{"formula": "Ba1 O24 P6 Sn4", "sg": "R-3", "xc": "HSE06", "calculated least direct gap [eV]": 5.73, "calculated band gap with spin-orbit coupling [eV]": 5.73, "calculated least direct gap with spin-orbit coupling [eV]": 5.73}
{"formula": "F9 Li2 Rb3 Rh1", "sg": "P-3m1", "xc": "HSE06", "calculated least direct gap [eV]": 2.36}
{"formula": "KTlPbSe2", "sg": "C2/m", "xc": "HSE06", "calculated least direct gap [eV]": 1.40, "calculated band gap with spin-orbit coupling [eV]": 1.00, "calculated least direct gap with spin-orbit coupling [eV]": 1.25}
{"formula": "Cs4 H6 Zn1", "sg": "Cm", "xc": "HSE06", "calculated least direct gap [eV]": 3.91, "calculated band gap with spin-orbit coupling [eV]": 3.82}
{"formula": "Si1 Te4 Zn2", "sg": "P-42m", "xc": "HSE06", "calculated least direct gap [eV]": 0.53, "calculated band gap with spin-orbit coupling [eV]": 0.37, "calculated least direct gap with spin-orbit coupling [eV]": 0.37}
{"formula": "B1 C5 Cl2 Mn1 O5", "sg": "Fdd2", "xc": "HSE06", "calculated least direct gap [eV]": 4.96, "calculated band gap with spin-orbit coupling [eV]": 4.95}
{"formula": "La2 Mg1 Mo1 O6", "sg": "P-1", "xc": "HSE06", "calculated least direct gap [eV]": 1.81}
{"formula": "MgNi2O3", "sg": "P-3m1", "xc": "HSE06", "calculated least direct gap [eV]": 5.13}
{"formula": "tolovkite (IrSbS)", "sg": "P2_13", "xc": "GW (G0W0@r2SCAN)", "calculated least direct gap [eV]": 2.19, "quasiparticle weight at valence top": 0.78, "quasiparticle weight at conduction bottom": 0.79, "calculated band gap with spin-orbit coupling [eV]": 1.92, "calculated least direct gap with spin-orbit coupling [eV]": 2.06}
{"formula": "TaVO4", "sg": "C2/m", "xc": "HSE06", "calculated least direct gap [eV]": 3.16, "calculated band gap with spin-orbit coupling [eV]": 3.13}
{"formula": "KRhTe2", "sg": "R-3m", "xc": "HSE06", "calculated least direct gap [eV]": 1.36, "calculated band gap with spin-orbit coupling [eV]": 0.65, "calculated least direct gap with spin-orbit coupling [eV]": 1.22}
{"formula": "C16H10AuN6NaS6", "sg": "P2_1/c", "xc": "r2SCAN+rVV10", "calculated least direct gap [eV]": 1.58, "calculated band gap with spin-orbit coupling [eV]": 1.58}
{"formula": "Cs4BaV6O18", "sg": "R3c", "xc": "HSE06", "calculated least direct gap [eV]": 4.65, "calculated band gap with spin-orbit coupling [eV]": 4.64}
{"formula": "half-Heusler HfNiSn", "sg": "F-43m", "experiment": "band gap = 0.49 eV (roughly, above 200 K, from the activation of conduction, on a single crystal)", "xc": "HSE06", "calculated least direct gap [eV]": 1.50, "calculated band gap with spin-orbit coupling [eV]": 0.40, "calculated least direct gap with spin-orbit coupling [eV]": 1.23}
{"formula": "C1 I2 Sc2", "sg": "P-3m1", "xc": "HSE06", "calculated least direct gap [eV]": 1.97, "calculated band gap with spin-orbit coupling [eV]": 0.39, "calculated least direct gap with spin-orbit coupling [eV]": 1.95}
{"formula": "Ni5 O8", "sg": "C2/m", "xc": "HSE06", "calculated least direct gap [eV]": 2.33}